tetragonal MgZr8 in I4/mmm, no. 139 | linear response in r²SCAN | electron-phonon coupling constant λ: 0.84
tetragonal ThGeSe in I4/mmm, no. 139 | linear response in PBEsol | electron-phonon coupling constant λ: 0.46
B2 NiGa in Pm-3m, no. 221, spin-orbit: if heavy | linear response in r²SCAN | electron-phonon coupling constant λ: 0.48
rhombohedral Mg6Al7 in R-3m, no. 166 | linear response in r²SCAN | electron-phonon coupling constant λ: 0.41
LaRu2Al2B in P4/mmm | linear response in r²SCAN | electron-phonon coupling constant λ: 0.23
Y2AlGe2Si in Pnma | linear response in r²SCAN | electron-phonon coupling constant λ: 0.83
orthorhombic Ni3RuSi2 in Pmc21, no. 26 | linear response in r²SCAN | electron-phonon coupling constant λ: 0.24
cubic Ti4ON3 in Pm-3m, no. 221 | linear response in r²SCAN | electron-phonon coupling constant λ: 1.19
monoclinic La7Rh5 in C2/m, no. 12 | linear response in r²SCAN | electron-phonon coupling constant λ: 0.57
tetragonal LiSc3Ru2 in P4/mmm, no. 123 | linear response in r²SCAN | electron-phonon coupling constant λ: 0.22
ScPdIn in P-62m | linear response in r²SCAN | electron-phonon coupling constant λ: 0.45
LaNi2Al3 in Cmcm | linear response in r²SCAN | electron-phonon coupling constant λ: 0.23
orthorhombic Ba2Zn3In5 in Ibam, no. 72 | linear response in r²SCAN | electron-phonon coupling constant λ: 0.49
B1 ZrN | linear response in r²SCAN | electron-phonon coupling constant λ: 0.84; vs experimental value: electron–phonon coupling constant 0.627 (by McMillan's formula from the critical temperature)
orthorhombic V3B4 in Immm, no. 71 | linear response in r²SCAN | electron-phonon coupling constant λ: 0.28
tetragonal Ti4ZnGa5 in P4/m, no. 83 | linear response in r²SCAN | electron-phonon coupling constant λ: 0.30
rhombohedral YB in R-3m, no. 166 | linear response in r²SCAN | electron-phonon coupling constant λ: 0.64
CrB-type SrSi | linear response in PBEsol | electron-phonon coupling constant λ: 0.21
orthorhombic Sc2NiGaSi5 in Amm2, no. 38 | linear response in r²SCAN | electron-phonon coupling constant λ: 0.52
C14 Laves phase KNa2 | linear response in r²SCAN | electron-phonon coupling constant λ: 0.18
tetragonal DyIr2Si2 in P4/nmm, no. 129 | linear response in r²SCAN | electron-phonon coupling constant λ: 0.61
monoclinic Cs6KPt in C2/c, no. 15 | linear response in r²SCAN | electron-phonon coupling constant λ: 0.15
trigonal Ho3N2Se in P-3m1, no. 164, spin-orbit: if heavy | linear response in r²SCAN | electron-phonon coupling constant λ: 0.27
tetragonal Zr2Ni2Pd in P4/mbm, no. 127 | linear response in r²SCAN | electron-phonon coupling constant λ: 0.41
YTiB4 in P6/mmm | linear response in r²SCAN | electron-phonon coupling constant λ: 0.27
orthorhombic Mg2Cu in Fddd, no. 70 | linear response in r²SCAN | electron-phonon coupling constant λ: 0.19
V2GaC in P63/mmc | linear response in r²SCAN | electron-phonon coupling constant λ: 0.32
A15 Mo3Si | linear response in r²SCAN | electron-phonon coupling constant λ: 0.43
tetragonal Ca2Pd4As3 in I-4m2, no. 119 | linear response in r²SCAN | electron-phonon coupling constant λ: 0.57
orthorhombic LaRhGe2 in Cmcm, no. 63 | linear response in r²SCAN | electron-phonon coupling constant λ: 0.58
trigonal YZnAlGe2 in P3m1, no. 156 | linear response in r²SCAN | electron-phonon coupling constant λ: 0.22
rhombohedral Rh3Cu in R-3m, no. 166, spin-orbit: if heavy | linear response in r²SCAN | electron-phonon coupling constant λ: 0.41